DFT-LDA run on BiSbSTe2 (R3m) finished: formation energy from the elements = -0.20 eV atom⁻¹
DFT (PBEsol) run on LiSr2Ge3 (Pnnm), (010) surface, 5.9 Å film finished: avg. NN distance rNN = 2.780 Å, height difference between the highest and lowest nuclei in the film = 4.784 Å, shortest interatomic distance d_min = 2.507 Å
SCAN run on anticotunnite Rb2S (010) surface, film thickness 7.6 Å finished: calculated Eg^dir = 1.829 eV
DFT (PBEsol) run on BaSi (Cmcm) finished: formation energy from the elements = -0.48 eV atom⁻¹; vs experimental value: formation enthalpy = -100.2 kJ/mol, or -0.5193 eV/atom (powder, Knudsen effusion vapour pressures)